DFT results

When Sn2P2S6 (Pc) is measured, the volume is 22.86 Å³/atom (diffraction).
Task: estimate the r²SCANh result for ferroelectric Sn2P2S6.
Answer: volume 24.8 Å3/atom

Experimentally, NaBr (Fm-3m) has a zone-centre TO phonon of 135 cm⁻¹ (far-infrared spectroscopy).
Q: What does B3LYP give for rock salt NaBr?
A: The zone-center TO phonon frequency is 115 cm⁻¹.